First-principles data

MnV2Zr (P4/mmm, no. 123) | DFT-r2SCAN | D_calc: 6.968 g/cm3 | nearest-neighbor distance averaged over all atoms: 2.584 Å | lattice constant a: 2.917 Å | c-axis length: 6.948 Å | mean nearest-neighbour (NN) distance of vanadium for a coordination number of 13: 2.776 Å
RuIrO4 (P2_1, no. 4), 2 + 2 superlattice | DFT-r2SCAN | DOS within ~0.4 eV of E_F: 0.536 states/eV per atom
RhLaBC (P4/nmm, no. 129) | DFT-HSE06 | DOS within ~0.4 eV of E_F: 0.400 states/eV per atom
Al2Co2Ru2NbTa (P-4m2, no. 115), 1 + 1 superlattice | MACE-MPA-0 (machine-learned potential) | Voigt–Reuss–Hill shear modulus: 82.94 GPa | aggregate Young's modulus Y (VRH): 222.5 GPa | Poisson's ratio ν_H in the Hill approximation: 0.341 | longitudinal wave velocity of the polycrystalline aggregate: 5.996 km s⁻¹ | S-wave velocity of the polycrystalline material: 2.943 km s⁻¹ | Debye temperature from elastic constants: 407.9 K
AlGaTe2 (P4/mmm), 3 + 3 superlattice | MN15-L | DOS within ~0.4 eV of E_F: 0.413 states/eV per atom
GaAlIn2Se6 (R3m, no. 160), 2 + 2 superlattice | SevenNet-l3i5+D3(BJ) (machine-learned potential) | volume per atom: 25.4 A^3/atom
WS2 (R-3m, no. 166) | r2SCAN+D3(BJ) | formation energy: -0.67 eV per atom; vs expt.: WS2 (C7, P63/mmc): formation enthalpy -259.4 kJ/mol (298.15 K)
ReB (I4_1/amd, no. 141) | TM (remark: doubtful: it includes the strain energy of another functional's geometry) | formation energy: -0.13 eV per atom
zinc-blende GeC (F-43m) | G0W0+BSE | n at 589 nm including e–h interaction: 2.900
LaPd2SbAs (P4/nmm) | DFT (LDA) (remark: doubtful: it includes the strain energy of another functional's geometry) | formation energy: -0.96 eV per atom
RbCuC2 (P4/mmm) | PET-MAD-S 1.6 (machine-learned potential) | volume per atom: 24.9 A^3/atom; vs expt.: volume 24.47 Å³/atom (diffraction)
CeK2I5Br (Cm, no. 8) | DFT-PBEsol (remark: doubtful) | harmonic average of the effective mass of holes over crystal directions: 1.194 m₀
WSTe, sheet, two layers, turned 180°, S over W | HSE06@PBE | calculated band gap: 0.57 eV
Mg3ZnS2Te2 (Pmm2) | DFT (LDA) (remark: doubtful) | harmonic average of the effective mass of holes over crystal directions: 0.560 m₀
AgCO3 (R-3c, no. 167) | AM05 | DOS within ~0.4 eV of E_F: 0.477 states/eV per atom
BiIn2CuPd (P3m1, no. 156) | DFT-HSE06 (remark: doubtful: it includes the strain energy of another functional's geometry) | formation energy: -0.22 eV per atom